First-principles data

BiInSe3 [R3m, rhombohedral] | HSE06 with spin-orbit coupling | band gap with spin-orbit coupling in HSE06 0.79 eV | spin splitting at the valence edge in HSE06 135 meV | spin splitting at the conduction edge in HSE06 98 meV | Rashba coefficient of the conduction edge in HSE06 1.46 eV Å | share of the conduction edge's spins on one axis in HSE06 50 % | overall share of the conduction edge's spins on one axis in HSE06 50 % [lab value: BiInSe3 (alloy, R-3m): band gap = 0.85 eV (film, optical)]